With DFT-PBE, we obtain for Cd3SSeTe (Imm2, No. 44) (remark: without LO-TO splitting) a top zone-centre optical mode of 232 cm-1.
With r²SCAN+rVV10, we obtain for the (100) face of ordered Ga0.4Al0.6Sb (C2, No. 5) (19.4 Å slab) (remark: doubtful: it includes the strain energy of another functional's geometry) a surface energy γ of 1.09 J m⁻².
Calculations on InB3N2P2 (Cm, No. 8) with PET-OMAD-S (machine-learned potential) yield a formation energy per atom of -0.09 eV per atom.
Calculations on a sheet of Mo3SeS5 with PET-MAD-S 1.6 (machine-learned potential) (remark: doubtful: the cell and its end members may not have kept one structure) yield a mixing energy relative to isostructural MoSe2 and MoS2 sheets of -0.340 meV per atom.
With DFT-r2SCAN, we obtain for zirconium titanium nitride (Zr2TiN3) (P2/m, No. 10) a formation energy per atom of -1.93 eV per atom.
Calculations on a neutral V_Sb center in ordered GaSb0.25As0.75 (P-43m, No. 215) (32-site supercell) with PBEsol+D3(BJ) (remark: doubtful) yield a net magnetic moment of the simulation cell (spin only) of 0.000 μ_B and a largest local magnetic moment (spin contribution) of 0.000 μ_B.
With DFT-PBEsol, we obtain for ordered AlP0.5Sb0.5 (R3m, No. 160) a cell parameter a of 4.101 angstrom, a unit-cell edge length c of 20.22 angstrom, a ρ of 3.496 g/cc, a mean nearest-neighbor separation of 2.448 angstrom and a minimum atomic pair distance r_min of 2.372 angstrom.
Calculations on MoSi2-type FeAl2 (I4/mmm) with DFT-PBEsol yield a cell parameter a of 2.971 angstrom and a unit-cell edge length c of 8.479 angstrom. Experimentally, it has a = 3.031, c = 8.496 Å (powder XRD).